Calculated properties

r²SCAN run on hexagonal SnInSc4C2 [P-6m2, No. 187] finished: volume = 18.4 Å³/atom
GGA-PBEsol run on trigonal sodium hexafluorohafnate(IV) [P-31m, No. 162] finished: static dielectric constant κ = 5.8
HSE run on monoclinic lanthanum hafnium oxide [C2/m, No. 12] finished: calculated Eg (direct) = 5.816 eV
GGA-PBEsol run on rhombohedral Al6Si5 [R-3c, No. 167] finished: formation energy from the elements = 0.12 eV/atom
PBEsol+SOC run on Pt6In8Si [R-3] finished: formation energy from the elements = -0.45 eV/atom
GGA-PBEsol run on trigonal In2NbZr3C2 [P3m1, No. 156] finished: formation energy from the elements = -0.72 eV/atom
MACE-MPA-0+D3(BJ) (machine-learned potential) run on monoclinic C14H18Ag2Cl4N2 [C2/m, No. 12] finished: volume = 11.0 Å³/atom
AM05 run on tetragonal Ga2AuRh2MnTi2 [P-4m2, No. 115], lattice fixed to that of Ti2MnRh2CuGa2 finished: calculated Eg = 0.00 eV
GGA-PBEsol run on K2PdS2 [Cmc21] finished: calculated Eg = 1.12 eV
rVV10 run on monoclinic AgPd2Sr2 [C2/c, No. 15] finished: electronic density of states near the Fermi level (within about 0.2 eV) = 0.325 states/eV per atom
r2SCAN+SOC run on tetragonal Al2Ag5 [I4/mmm, No. 139] finished: volume = 16.5 Å³/atom
r²SCAN run on trigonal OsMnBaO6 [P312, No. 149], ε_biax = -3% in the (0001) plane finished: out-of-plane strain normal to (0001) = 3.094 %
r2SCAN+rVV10 run on C15 Pt2Ca [Fd-3m, No. 227] finished: volume = 18.6 Å³/atom
PET-OMat-S (machine-learned potential) run on tetragonal ordered Si0.3Ge0.7 [I-4m2, No. 119] finished: lowest zone-center optical phonon frequency (negative if imaginary) = 64.53 1/cm
PBEsol+SOC run on cubic Co2Mn [Fd-3m, No. 227] finished: magnetic moment per atom = 2.28 μB/atom
GGA-PBEsol run on tetragonal gallium(III) antimonide [I-4m2, No. 119] finished: compression modulus = 62 GPa; vs experiment: GaSb (zincblende, F-43m): bulk modulus = 57 GPa
GGA-PBEsol run on orthorhombic BT2 [Pnma, No. 62], +1.6% strain along [010], no Poisson relaxation finished: calculated Eg = 2.76 eV; vs experiment: unstrained BaTi2O5 (C2): band gap = 3.4 eV (single crystal, optical absorption edge)
OFR2 run on monoclinic Cr2Ti2C3 [C2/m, No. 12] finished: volume = 10.4 Å³/atom
r²SCAN run on monoclinic Ga6As3P2Sb [Cm, No. 8] finished: shortest center-to-vertex distance in the As coordination polyhedron = 2.350 Å, longest As–X distance (X = first-shell neighbor) = 2.594 Å
HSE run on cubic iron monoaluminide [Pm-3m, No. 221], ε_biax = +1.6% in the (111) plane finished: magnetic moment per atom = 1.18 μB/atom
GGA-PBEsol run on orthorhombic sodium monouranate [Pbam, No. 55] finished: calculated Eg = 1.90 eV
GGA-PBEsol run on orthorhombic Cd2Mg2CsAs3 [Pmmm, No. 47] finished: calculated Eg = 0.60 eV
r²SCAN run on monoclinic ordered LiSn0.5Ge0.5O2 [Cm, No. 8] (remark: doubtful) finished: mh* (harmonic average over directions) = 0.856 m_0
GGA-PBEsol run on tetragonal Ru8Cr [I4/mmm, No. 139] finished: volume = 13.2 Å³/atom
HSE run on cubic InPd [Pm-3m, No. 221], ε_biax = -1.5% in the (111) plane finished: calculated Eg = 0.00 eV; vs experiment: unstrained InPd (B2, Pm-3m): band gap = 0 eV (a metal, no gap)
AM05 run on Rh2Pt7 [Fmmm] (remark: doubtful: it includes the strain energy of another functional's geometry) finished: formation energy from the elements = -0.01 eV/atom
rVV10 run on C22H24Se4 [P-1] (remark: doubtful: the cell isn't fully relaxed) finished: me* = 4.09 m_0
r²SCAN run on orthorhombic Al5Cu6W [Cmmm, No. 65] (remark: doubtful: the k-mesh, or the interpolation on it, may be too coarse) finished: cell length a = 4.056 Å, lattice constant b = 12.64 Å, c lattice constant = 6.166 Å
r²SCAN run on orthorhombic MoReSe4 [Cmmm, No. 65] finished: electronic density of states near the Fermi level (within about 0.2 eV) = 0.616 states/eV per atom
MACE-MPA-0 (machine-learned potential) run on orthorhombic ordered Hg0.5Cd0.5S0.75Se0.25 [Pmm2, No. 25] finished: G_VRH = 13.83 GPa, aggregate Young's modulus Y (VRH) = 37.73 GPa, Poisson's ratio (Hill) = 0.364, isotropic aggregate VP = 3.281 km/s, shear sound speed (polycrystalline) = 1.516 km/s, θD from the mean sound velocity = 168.2 K
r²SCAN run on cubic lithium persulfide [F-43m, No. 216] finished: formation energy from the elements = -0.39 eV/atom
HSE run on B1 yttrium monoarsenide finished: volume = 24.6 Å³/atom; vs experiment: volume = 24.21 Å³/atom (diffraction)